Simulation summary

* MgAgZn₂S₄ [Ama2, no. 40]: DFT-PBEsol calculated band gap 0.00 eV
* C2H5N3O3 [Cc]: DFT (LDA) calculated band gap 3.01 eV
* C₃₁H₁₉N₃ [Cc, no. 9], 1.5 GPa: RS-DDH calculated band gap 3.90 eV
* AgIn2LaBi2 [P-3m1], on the lattice of AgLi2LaBi2: DFT-HSE06 calculated band gap 0.00 eV
* C₁₀Br₈N₂ [P2₁/c, no. 14]: optPBE-vdW calculated band gap 2.21 eV
* Ta₆CuP₂ [P6̄2m, no. 189]: DFT-r2SCAN calculated band gap 0.00 eV
* VNi7 [P-6m2], on the lattice of HfNi7: DFT-HSE06 calculated band gap 0.00 eV
* NaIn₂Cl₃ [Immm, no. 71]: DFT-HSE06 calculated band gap 2.39 eV
* ScZr₂Rh₄Zn [R3̄m, no. 166], +1.5% biaxial strain parallel to (112̄0): DFT-r2SCAN calculated band gap 0.00 eV
* Fe7GaAl4 [P-3m1]: DFT-HSE06 calculated band gap 0.00 eV
* Ge₅STe₄ [C2/m, no. 12]: DFT-HSE06 calculated band gap 0.50 eV
* Co₄Ni₃Cu [P2/m, no. 10]: SCAN+rVV10 calculated band gap 0.00 eV
* Y₃InTe₆ [R3m, no. 160]: BLYP calculated band gap 0.36 eV
* Mg₂HgCdTe₄ [P3m1, no. 156]: DD-PBE0 calculated band gap 1.19 eV
* Hf₆AlGaN [P3m1, no. 156], lattice parameters set to Hf₆InGaN values: HISS calculated band gap 0.00 eV
* carbon dioxide-III: DD-RSH-CAM calculated band gap 12.44 eV
* lanthanum zirconate pyrochlore, ε_biax = +2% in the (001) plane, all other strains zero: HISS calculated band gap 6.40 eV
* C₈O₄S₂ [Pnnm, no. 58]: DD-RSH-CAM calculated band gap 3.56 eV
* TlFeSe₂ [C2/m, no. 12], under uniaxial strain of -1% in the [010] direction: HSE03 (remark: not the ground state; doubtful) calculated band gap 0.00 eV; vs experimental value: unstrained TlFeSe2 (C2/m): band gap = 0.68 eV (electrical conductivity vs temperature)
* CdZn₃O₄ [Cm, no. 8], lattice parameters set to MgZn₃O₄ values: LAK calculated band gap 1.09 eV; vs experimental value: CdZn3O4 (alloy, P63mc): band gap = 2.46 eV (film, near-band-edge luminescence)
* InMgSb [R3m, no. 160], ε_biax = -3.6% in the (0001) plane, all other strains zero: DFT-HSE06 calculated band gap 0.00 eV
* KAlSe₂ [I4̄2d, no. 122], 8 GPa: WC calculated band gap 2.67 eV
* Mn₂CoPtNi₂ [P4mm, no. 99]: PBEsol+DMFT calculated band gap 0.00 eV
* In₂HfZrF₁₀ [Cm, no. 8], lattice parameters set to In₂ZrTiF₁₀ values: DFT-HSE06 calculated band gap 4.17 eV
* CsYCl₂Br₂ [R3m, no. 160]: DFT-r2SCAN calculated band gap 4.55 eV
* Cd₃MgS₂Te₂ [R3m, no. 160]: HISS+SOC calculated band gap 1.02 eV
* WMo [Cmm2], +3% biaxial strain in the (001) plane: LDA (VWN) calculated band gap 0.00 eV
* BaSeI [Immm], on the lattice of BaSeBr: DFT-HSE06 calculated band gap 2.79 eV
* CoPt₄Fe₃ [I4/mmm, no. 139]: DFT-HSE06 (remark: not the ground state) calculated band gap 0.00 eV
* niobium nitride [Cmcm, no. 63], lattice parameters set to MoN values: rSCAN calculated band gap 0.00 eV; vs experimental value: unstrained NbN (δ, cubic, Fm-3m): band gap = 0 eV (a metal, no gap)
* Ta₈Ge [I4/mmm, no. 139], lattice parameters set to Ta₈In values: DFT-HSE06 calculated band gap 0.00 eV
* Zr₂WTiTe₈ [C2/m, no. 12], -1.5% biaxial strain parallel to (100): rev-vdW-DF2 calculated band gap 0.00 eV